{"formula": "BiPd", "sg": "P6_3/mmc", "xc": "DFT (r2SCAN)", "cell volume per atom [Å^3/atom]": 22.6, "measured": "volume 22.04 Å³/atom (diffraction)"}
{"formula": "Sn2NiSr", "sg": "Cmcm", "xc": "DFT (r2SCAN)", "cell volume per atom [Å^3/atom]": 24.4}
{"formula": "Mo8RhSc15O48", "sg": "Fmm2", "xc": "DFT (r2SCAN)", "cell volume per atom [Å^3/atom]": 11.6}
{"formula": "HfCoGa", "sg": "P-62m", "xc": "DFT (r2SCAN)", "cell volume per atom [Å^3/atom]": 15.0}
{"formula": "Ga16Zn7PbGe8N32", "sg": "I-42m", "xc": "r2SCANh", "cell volume per atom [Å^3/atom]": 11.5}
{"formula": "IrZnCa2O6", "sg": "P2_1/c", "xc": "DFT (r2SCAN)", "cell volume per atom [Å^3/atom]": 11.5}
{"formula": "ZnLa2O4", "sg": "P4_2/ncm", "xc": "DFT (r2SCAN)", "cell volume per atom [Å^3/atom]": 14.1}
{"formula": "Hg3MgS4", "sg": "I-42m", "xc": "r2SCAN+rVV10", "cell volume per atom [Å^3/atom]": 24.8}
{"formula": "Bi2Au2Cs", "sg": "P2_1/m", "xc": "r2SCAN+rVV10", "cell volume per atom [Å^3/atom]": 29.6}
{"formula": "rutile CrO2", "sg": "P42/mnm", "xc": "r2SCAN+U", "cell volume per atom [Å^3/atom]": 9.5, "measured": "volume 9.50 Å³/atom (diffraction)"}
{"formula": "Cu2AgAsS4", "sg": "Pmn2_1", "xc": "DFT (r2SCAN)", "cell volume per atom [Å^3/atom]": 19.5}
{"formula": "Al2HgO4", "sg": "Fd-3m", "xc": "DFT (r2SCAN)", "cell volume per atom [Å^3/atom]": 10.8}
{"formula": "C4H4N8", "sg": "P2_1/c", "xc": "DFT (r2SCAN)", "cell volume per atom [Å^3/atom]": 10.5, "measured": "volume 10.52 Å³/atom (293 K, diffraction)"}
{"formula": "Ho2Te5", "sg": "Cmcm", "xc": "r2SCAN+D4", "cell volume per atom [Å^3/atom]": 29.2}
{"formula": "MgSc2Zr4O12", "sg": "P-1", "xc": "DFT (r2SCAN)", "cell volume per atom [Å^3/atom]": 11.6}
{"formula": "CaAs2O6", "sg": "P-31m", "xc": "optB86b-vdW", "cell volume per atom [Å^3/atom]": 11.6}
{"formula": "Sr16SbSi7O32", "sg": "P1", "xc": "r2SCAN0", "cell volume per atom [Å^3/atom]": 14.1}
{"formula": "Ti2CaO5", "sg": "Pmmn", "xc": "DFT (r2SCAN)", "cell volume per atom [Å^3/atom]": 12.8}
{"formula": "Ta3SiTe6", "sg": "Pnma", "xc": "r2SCAN+D4", "cell volume per atom [Å^3/atom]": 26.4}
{"formula": "A15 IrCr3", "case": "non-spin-polarized", "xc": "DFT (r2SCAN)", "cell volume per atom [Å^3/atom]": 12.2, "measured": "IrCr3 (Pm-3n): volume 12.85 Å³/atom (diffraction)"}
{"formula": "Al2InAu6", "sg": "C2/c", "xc": "r2SCAN+rVV10", "cell volume per atom [Å^3/atom]": 18.0}
{"formula": "Ta8TiZn7O28", "sg": "P1", "xc": "DFT (r2SCAN)", "cell volume per atom [Å^3/atom]": 12.6}
{"formula": "K4As2Se5", "sg": "Cm", "xc": "DFT (r2SCAN)", "cell volume per atom [Å^3/atom]": 35.9}
{"formula": "In2IrNd", "sg": "Cmcm", "xc": "DFT (r2SCAN)", "cell volume per atom [Å^3/atom]": 22.8}
{"formula": "RuCa4O6", "sg": "R-3c", "xc": "DFT (r2SCAN)", "cell volume per atom [Å^3/atom]": 12.7}
{"formula": "HgCuTe2", "sg": "I-42d", "xc": "HSE06+D3", "cell volume per atom [Å^3/atom]": 27.9}
{"formula": "HfSe3 (hafnium triselenide)", "sg": "P2_1/m", "xc": "r2SCAN+D4", "cell volume per atom [Å^3/atom]": 23.9}
{"formula": "Zn2MgS3", "sg": "Cmc2_1", "xc": "DFT (r2SCAN)", "cell volume per atom [Å^3/atom]": 20.6}
{"formula": "shandite Tl2Rh3S2", "xc": "r2SCAN+rVV10", "cell volume per atom [Å^3/atom]": 18.4}
{"formula": "Ba3As2P", "sg": "P-62m", "xc": "r2SCAN+rVV10", "cell volume per atom [Å^3/atom]": 34.8}
{"formula": "Ga32SiBi16P15", "sg": "P-4", "case": "non-spin-polarized", "xc": "r2SCAN+rVV10", "cell volume per atom [Å^3/atom]": 25.1}
{"formula": "rhombohedral Bi2Te3", "sg": "R-3m", "case": "no spin", "xc": "r2SCAN+D4", "cell volume per atom [Å^3/atom]": 35.4, "measured": "Bi2Te3 (R-3m): volume 33.87 Å³/atom (diffraction)"}